Calculated properties

[r2SCAN+rVV10] CdBeSe2 (space group #33): net magnetic moment μ = 0.00 Bohr magnetons per atom
[Boltzmann equation in r2SCAN, with Sn's mass set to 69.7] LuSnSbO6 (space group #149), temperature: 300, grain: 20, mass of: Sn, mass: 69.7: average lattice thermal conductivity at 300 K for a grain size of 20 nm (BTE, r2SCAN, atomic mass of one element modified) = 4.30 W/mK
[DFT-r2SCAN] pyrochlore Mn2Sc2O7: crystal density = 4.72 g/cm3, decomposition energy ΔE_d (compound minus competing phases) = -25 meV/atom, cohesive energy per atom = 6.00 eV atom⁻¹
[r2SCAN+U] CuTi2O5 (space group #15), temperature: 300, grain: 1: r2SCAN+U BTE 4ph share of heat-carrying phonon scattering at T = 300 K = 7.8 %, phonon mean free path at 50% cumulative lattice thermal conductivity at 300 K (BTE, r2SCAN+U) = 17.3 nm
[DFT-r2SCAN] Bi3AsTe6 (space group R3m): crystal density = 7.04 g/cm3, decomposition energy ΔE_d (compound minus competing phases) = 26 meV/atom, cohesive energy per atom = 2.51 eV atom⁻¹
[DFT-HSE06] Ga2SiTe (space group #115): V/N = 25.9 Å^3/atom
[r2SCANh] LuWO4 (space group #13): V/N = 11.7 Å^3/atom
[DFT-HSE06] YAl2N3 (space group #36): BTE-calculated κ_latt in the direction of easiest heat flow at 300 K (DFT-HSE06) = 21.97 W/mK
[r2SCAN, of the electrons alone, at long wavelengths] Li4SnSe4 (space group #62): birefringence = 0.190, RI = 2.203
[DFT-r2SCAN] MgZn2P2(20-21) surface (space group #164): surface energy σ = 0.66 J m⁻²
[DFT-r2SCAN] Ac2GeO5 (space group Pnma), (001) surface: surface energy σ = 0.76 J m⁻²
[G0W0@r2SCAN] Li3MgGe (space group #160): G0W0 electron lifetime at 2 eV = 8.2 fs, G0W0 electron inelastic mean free path at 2 eV = 5.8 nm, G0W0 electron inelastic mean free path at 5 eV = 1.5 nm, hot-hole lifetime at 2 eV (G0W0) = 6.2 fs, G0W0 hole inelastic mean free path at 2 eV = 3.2 nm
[r2SCAN+rVV10] Ti5Sn3 (space group #193): bulk modulus B_0 = 118 GPa
[DFT-r2SCAN] Mg2RhAg (space group #123): ΔE_f = -0.38 eV atom⁻¹
[Boltzmann equation in r2SCAN, with Ta's mass set to 50.9] sulvanite-type Cu3TaS4 (space group #215), temperature: 300, mass of: Ta, mass: 50.9: off-diagonal share of the phonon thermal conductivity at 300 K from r2SCAN Boltzmann transport with one atomic species assigned a different mass = 2.98 %, r2SCAN BTE 4ph share of heat-carrying phonon scattering at T = 300 K with mass substitution on one element = 9.6 %, Λ_50 at 300 K (phonon BTE, r2SCAN, mass of one element changed) = 53.4 nm, κ_L along a at 300 K (BTE, r2SCAN, one element's mass modified) = 3.91 W/mK, b-direction κ_ph at 300 K from the Peierls–Boltzmann equation at the r²SCAN level, with one element assigned a different atomic mass = 3.91 W/mK, κ_L along c at 300 K (r2SCAN BTE, mass of one atomic species changed) = 3.91 W/mK
[DFT-r2SCAN] LaMn2Si2 (space group #139): maximum local magnetic moment = 3.54 μB, saturation magnetization = 0.00 T, absolute value of the spin polarization at E_F = 0.00 %, min(E_non-FM) − E_FM = -127 meV per magnetic atom [expt.: ordered moment = 2.4 μB (for Mn, 2 K, neutron diffraction), net moment = 0.688 μB/atom (give or take 0.08, the ferromagnetic component of a canted order, at 3 K, by neutron diffraction, on a powder)]